Simulation summary

Formula, Symmetry, System, Functional, Remark, Result, experiment
rhombohedral AlInMg₃O₆, R3m, under 10 GPa pressure, PBEsol, -, computed smallest direct gap 1.711 eV, -
chalcopyrite copper gallium disulfide, I-42d, -, PBEsol, -, volume 18.3 Å³/atom, volume 18.75 Å³/atom (diffraction)
monoclinic GeN₄Si₂, Pm, -, r²SCAN, -, computed smallest direct gap 4.113 eV, -
monoclinic ordered Ga₀.₅Al₀.₅N, Cm, (100)-plane biaxial strain: -1%, PBEsol, -, volume 10.8 Å³/atom, -
rhombohedral ordered ScGa₀.₅Al₀.₅O₃, R3, -, PBEsol, -, lowest optical phonon at the zone centre (negative if imaginary) 180.4 cm⁻¹; mean electronic relative permittivity 4.402; long-wavelength refractive index (mean over directions) 2.098; birefringence (extraordinary less ordinary index) -0.072, -
monoclinic GePb₃Se₄, Cm, under 3 GPa pressure, rev-vdW-DF2, -, hole mass (harmonic mean over directions) 0.251 m_e, -
NbS₄W, -, "sheet, biaxially strained in plane by +3%", GFN1-xTB (tight binding), -, lowest optical phonon at the zone centre (negative if imaginary) 99.33 cm⁻¹, -
rhombohedral KNbS₃, R3m, -, PBEsol, -, density 3.315 g/cm³; mean distance to the nearest neighbour 2.498 Å; lattice constant a 6.827 Å; lattice constant c 8.497 Å; mean distance from the S site to its 2 nearest neighbours 2.450 Å, -
cubic NiSbSc, F-43m, lattice parameters set to LuNiSb values, PBEsol, -, mean distance to the nearest neighbour 2.678 Å; mean distance from the Sc site to its 4 nearest neighbours 2.678 Å, -
GeSi9, I-4, -, GLLB-SC, -, computed band gap 1.01 eV, -
Pb2SSe, -, sheet, PBEsol, -, mean distance to the nearest neighbour 2.727 Å; height between the outermost atoms 2.780 Å; lattice constant a 4.254 Å; lattice constant b 4.257 Å; mean distance from the Pb site to its 3 nearest neighbours 2.897 Å, -
YNi2Ge2, I4/mmm, -, PBE, -, density of states within about 0.2 eV of the Fermi level 0.679 states/eV per atom, -
orthorhombic Ga₄Mo, Immm, lattice parameters set to CrGa₄ values, PBE, -, magnetic moment 0.11 μB/atom, -
rhombohedral GeMg₂O₆Ti, R3, +3.6% biaxial (0001) strain at constant perpendicular cell length, RPBE, doubtful, electron effective mass 1.12 m_e, -
orthorhombic AgLiP₂Y, Pmmm, +2% strain applied along the [010] axis, PBEsol, -, longest distance from P to its first shell of neighbours 2.203 Å; mean transverse strain -0.610 %, -
rhombohedral AlGa₂LuS₆, R3, (0001)-plane biaxial strain: +4.5%, rev-vdW-DF2, -, electron effective mass 0.17 m_e, -